DFT results

compound; space group; case; observed; method; remark; result
CeAl3; Pm-3m; (111) surface, 19.9 Å film; -; GGA-PBEsol; -; surface energy σ 1.31 J/m^2
WMo2VSe8; P-6m2; neutral Mo-site vacancy (v_Mo), 36-atom supercell, referenced to the pure elements; -; GGA-PBE; doubtful: it includes the strain energy of another functional's geometry; defect formation energy 5.00 eV
silicon(110); -; 3.8 Å slab, dangling bonds saturated with H; bulk Si (diamond, Fd-3m): smallest direct gap = 3.4 eV (approximate); GGA-PBEsol; -; theoretical direct band gap 2.046 eV
antifluorite sodium telluride(110); -; thickness t = 7.8 Å; -; HSE06@PBE; -; CBM depth below vacuum 2.52 eV
CsRb5Au2Ge8; Pmm2; -; -; GGA-PBEsol; -; "D_calc 4.886 g/cm^3; average nearest-neighbor distance ⟨dNN⟩ 2.891 angstrom; lattice parameter a 6.943 angstrom; unit cell dimension b 12.32 angstrom; c-axis lattice parameter 6.102 angstrom; average bond length from Rb to its 12 closest atoms 3.768 angstrom"
Pt2SeSTe2; -; 2D sheet; -; GGA-PBE; doubtful; ionisation energy 5.90 eV
chalcopyrite copper gallium diselenide(110); I-42d; thickness t = 3.9 Å; -; GGA-PBE; doubtful: it includes the strain energy of another functional's geometry; surface energy σ 0.23 J/m^2
tin disulfide; P42/nmc; -; -; PBE+D3(BJ); -; mean atomic volume 25.4 Å^3/atom
γ-calcium sulfate; P6222; neutral interstitial S (S_i), 36-atom supercell, referenced to the pure elements; -; GGA-PBE; doubtful: it includes the strain energy of another functional's geometry; defect formation energy 2.15 eV
P2SeS2; Cm; -; -; PBE+D3(BJ); doubtful; electronic density of states near the Fermi level (within about 0.4 eV) 0.103 states/eV per atom
HfSiC2; P3m1; N substitutional on C (N_C) (next to 1 Hf and 3 Si), 1-in-18 replacement; -; r²SCAN; doubtful; substitutional energy -0.60 eV
sodium zinc antimonide; -; (100) surface slab, ~11 Å thick, outermost Na replaced by In; -; r²SCAN; -; workfunction 4.45 eV
PtPdSi; I-4m2; -; -; LDA; doubtful: it includes the strain energy of another functional's geometry; enthalpy of formation -0.70 eV per atom
PtPb; P63/mmc; -; formation enthalpy = -69 kJ/mol, or -0.36 eV per atom (give or take 0.034, by direct synthesis calorimetry); LDA; doubtful: it includes the strain energy of another functional's geometry; enthalpy of formation -0.21 eV per atom
diamond (carbon); -; (110) surface plane, 6.3 Å slab, dangling bonds saturated with H; -; GGA-PBE; -; CBM depth below vacuum 1.05 eV
Al4P3Sb; Amm2; neutral P vacancy (site 1 of 2), 32-atom cell; -; r²SCAN; doubtful: the moment doesn't fit the electron count, so bands are partly filled on this k-mesh; theoretical occupied-unoccupied gap 0.000 eV
BiSbTe3; -; sheet; -; HSE06@PBE; -; ionisation energy 5.29 eV
K2CdSe2O6; R-3m; Bi substituting for Se, 1 in 8; -; r²SCAN; -; "lattice parameter a 5.782 angstrom; c-axis lattice parameter 18.92 angstrom; average of the 3 shortest interatomic distances from the doping site 2.003 angstrom; ΔV_atom/V_atom 2.535 %"
Mg4ZrGeO8; I-4; -; -; r²SCAN; -; ΔH_mix relative to Mg2GeO4 (I-42d) and Mg2ZrO4 (I-42d) 20.16 meV/atom
vanadium dioxide; -; (100) surface slab, ~11 Å thick, outermost O replaced by Se; -; LDA; -; "electronic density of states near the Fermi level (within about 0.2 eV) 0.658 states/eV per atom; spin polarisation in the vicinity of the Fermi level 23.15 %"
Na4Mg2SeS3; Fmm2; -; -; GGA-PBEsol; -; mean atomic volume 25.3 Å^3/atom
B4P2AsBi; Pmm2; -; -; PET-OMAD-S (machine-learned potential); -; mean atomic volume 13.8 Å^3/atom
skippenite (Bi2Se2Te); -; -; formation enthalpy = -128 kJ/mol, or -0.265 eV/atom; rev-vdW-DF2; -; enthalpy of formation -0.32 eV per atom
Bi3SbS2Te4(010); Cm; thickness t = 8.5 Å; -; GGA-PBEsol; -; CBM depth below vacuum 4.22 eV
ordered Al0.5In0.5N; Cm; -; -; GGA-PBEsol; -; static relative permittivity 10.9
Cu2GeSe4(101); I-42m; thickness t = 9.5 Å; -; GGA-PBE; doubtful: it includes the strain energy of another functional's geometry; surface energy σ 0.30 J/m^2
CoCu2; -; (001) surface slab, ~11 Å thick, outermost Cu replaced by Ru; -; GGA-PBEsol; -; "average nearest-neighbor distance ⟨dNN⟩ 2.449 angstrom; thickness between the outermost atoms 8.972 angstrom; nearest-neighbour separation between a substitutional atom and the host film 2.451 angstrom"
ordered Hf0.5Ti0.5Si(010); Pmc21; thickness t = 5.1 Å; -; LDA; doubtful: it includes the strain energy of another functional's geometry; surface energy σ 2.84 J/m^2
ScInN2; P4/mmm; (110) surface, 6.8 Å film; -; HSE; -; theoretical bandgap energy 0.56 eV
Zr2Sn2GeC3; Cmm2; -; -; GGA-PBE; -; "D_calc 5.668 g/cm^3; average nearest-neighbor distance ⟨dNN⟩ 2.265 angstrom; lattice parameter a 7.718 angstrom; unit cell dimension b 7.724 angstrom; c-axis lattice parameter 5.195 angstrom; average bond length from Sn to its 4 closest atoms 2.367 angstrom"
Y2Ru3Co; R-3m; neutral Ru-on-Co antisite, 24-atom cell; -; GGA-PBEsol; -; "electronic density of states near the Fermi level (within about 0.4 eV) 1.154 states/eV per atom; spin polarisation in the vicinity of the Fermi level -13.81 %; total spin moment ms of the cell 2.433 Bohr magnetons; maximum local spin moment 0.771 Bohr magnetons"
lithium bismuthate; R-3; -; -; GGA-PBE; -; "elastic stiffness constant C11 154.1 GPa; elastic stiffness constant C12 71.45 GPa; elastic stiffness constant C13 11.84 GPa; elastic stiffness constant C33 69.09 GPa; elastic stiffness constant C44 1.17 GPa; largest normal-mode wavenumber at the simulation cell's Brillouin-zone center 518.4 cm^-1"